DFT results

SrCaFe4O7 in Cc / r²SCAN+U / calculated direct band gap 1.72 eV
anti-Ruddlesden-Popper Sr4Sb2O in I4/mmm / DFT (r2SCAN) / calculated band gap 1.35 eV
TeSe2 in C2, (20-1) surface plane / r²SCAN+rVV10 / E_surf 0.28 J m⁻²
Ni9SiSb2 in P4/mmm / DFT (r2SCAN) / mean atomic volume 11.8 Å³/atom
ilmenite cadmium metatitanate / DFT (r2SCAN) / crystal density 5.85 g/cm3 / signed distance to the hull of all other phases (positive above) -27 meV/atom / cohesive energy Ec 5.40 eV atom⁻¹; vs expt.: density = 5.8 g/cm³ (ilmenite)
FePt5 in Cmmm, (151) surface plane / r²SCAN+rVV10 / WF 5.35 eV
Ti3TaN in Pm-3m / DFT (r2SCAN) / bulk modulus B 188 GPa
KAg9Al2 in I41/amd, (210) surface / DFT (r2SCAN) / WF 3.90 eV
Sb8S3 in R-3m / r²SCAN+rVV10 / crystal density 5.80 g/cm3 / signed distance to the hull of all other phases (positive above) 59 meV/atom / cohesive energy Ec 2.96 eV atom⁻¹ / total DOS at the Fermi energy 0.05 per eV per atom
Pt3Si in Pm-3m / DFT (r2SCAN) / ΔEf -0.31 eV atom⁻¹; vs expt.: Pt3Si (phase not stated): formation enthalpy = -210.9 kJ/mol
NbVB4 in P6/mmm / DFT (r2SCAN) / mean atomic volume 8.5 Å³/atom
Ti2InC MAX phase, (10-10) surface plane / DFT (r2SCAN) / WF 4.06 eV
LaCu2GaGe in P4/nmm / the RPA on the bulk modulus (on r²SCAN's orbitals) / RPA bulk modulus 102 GPa
NbCrGe in P-62m / DFT (r2SCAN) / mean atomic volume 15.5 Å³/atom
NaMgH3 in Pnma / DFT (r2SCAN) / mean atomic volume 11.0 Å³/atom; vs expt.: volume = 11.39 Å³/atom (diffraction)
Fe3Rh in P-6m2 / DFT (r2SCAN) / ΔEf 0.06 eV atom⁻¹